DFT results

## ZrTiN2 (space group R-3m), neutral O interstitial, 28-atom cell
DFT (LDA) results
DOS near EF (about ±0.4 eV): 0.352 states/eV per atom

## InGaPSb (space group P3m1), (11-20) surface, 6.4 Å film
DFT (r2SCAN) results
EA: 4.59 eV

## rock-salt GaAs (space group Fm-3m)
DFT-PBE results
mean atomic volume: 19.7 A^3/atom
observed: GaAs (F-43m): volume = 22.59 Å³/atom (diffraction)

## Sc3AlInN5 (space group Imm2)
DFT-PBEsol results
remark: doubtful: the cell and its end members may not have kept one structure
formation energy referenced to the Immm phases of Sc3In2N5 and Sc3Al2N5: 35.85 meV/atom

## HfTa2Mo2C5 (space group C2/m), (1 1 0) surface, t_film = 11.9 Å
r2SCAN+D3(BJ) results
DOS near EF (about ±0.2 eV): 0.330 states/eV per atom

## Ga2AlSbAs2 (space group I-4m2)
HSE06@PBE results
calculated lowest direct bandgap: 0.964 eV

## TiW (space group P21/m), (0 0 1) surface, t_film = 5.1 Å
DFT-PBEsol results
avg. NN distance rNN: 2.525 Å
film thickness t from the outermost nuclear positions: 3.588 Å
minimum atomic pair distance r_min: 2.525 Å

## Mg3ZnS3Se (space group Pmm2)
PET-OMat-S (machine-learned potential) results
E_form: -1.21 eV/atom

## TiPtSi2 (space group Pmn21), (1 0 0) surface, t_film = 8.1 Å
DFT (LDA) results
DOS near EF (about ±0.2 eV): 0.490 states/eV per atom

## ScZnAlO4 (space group R3m)
rigid-ion Morse (force field) results
mean atomic volume: 10.7 A^3/atom

## LiGaTe2 (space group R3m)
PET-OMat-S (machine-learned potential) results
remark: without LO-TO splitting
highest-frequency Γ mode without LO–TO splitting: 374 cm-1
observed: LiGaTe2 (I-42d): highest zone-centre phonon = 340 cm⁻¹ (Raman and infrared spectra)

## orthorhombic GeS (space group Pnma), sheet, 3 layers
rVV10 results
cleavage energy: 0.55 J m⁻²

## HfSSe (space group P2/m)
optB88-vdW results
hole effective mass mh* harmonically averaged over directions: 0.275 m0

## NaAgCo2O4 (space group P-1)
DFT (r2SCAN) results
unit-cell edge length a: 2.876 Å
cell parameter along the b axis: 5.006 Å
c: 5.759 Å
theoretical density: 6.557 g/cm³
avg. NN distance rNN: 2.048 Å
mean interatomic distance between silver and its 6 nearest neighbouring atoms: 2.433 Å

## VGe3 (space group Pm-3n)
DFT (r2SCAN) results
DOS near EF (about ±0.4 eV): 0.474 states/eV per atom
spin polarization around the Fermi energy: -14.07 %
max. atomic spin moment ms: 1.685 μB

## ordered Al0.5Ga0.5As (space group P4/mmm)
GFN1-xTB (tight binding) results
elastic Debye temperature θD: 285.9 K

## ordered Hf0.5Ti0.5O2 (space group I-4m2)
LAK results
remark: doubtful: it includes the strain energy of another functional's geometry
formation energy referenced to the I41/amd phases of TiO2 and HfO2: 20.91 meV/atom

## ThCr2Si2-type BaPd2As2 (space group I4/mmm), point defect B_i[0], 25 atoms per supercell, pure elements as reference
DFT-PBE results
defect formation enthalpy ΔHf: 1.19 eV

## PtNiGe2 (space group Pmc21), (1 1 0) surface, t_film = 12.4 Å
DFT (r2SCAN) results
remark: doubtful: it includes the strain energy of another functional's geometry
surface energy σ: 1.13 J m⁻²

## ZrTa2C3 (space group P-3m1), (10-10) surface, 11.0 Å film
DFT-PBE results
DOS near EF (about ±0.2 eV): 0.282 states/eV per atom

## CoFe (space group Cmme), (0 1 0) surface, t_film = 4.0 Å
DFT-PBEsol results
work function: 4.95 eV

## ordered K2Se0.5Te0.5 (space group R-3m), point defect I_Se, 14.3% I doping
DFT (LDA) results
calculated width of the largest electronic gap close to EF: 1.849 eV
calculated E_gap (HOMO-LUMO): 0.000 eV

## ScTaO4 (space group I41md), Zr substituting for Ta, 1 in 6
DFT-PBEsol results
substitution energy: 1.02 eV

## Zn4TeS3 (space group P-43m)
PBE+U+D3(BJ) results
maximum phonon frequency at Γ (simulation cell): 292.0 cm-1
formation energy referenced to the F-43m phases of ZnTe and ZnS: 48.98 meV/atom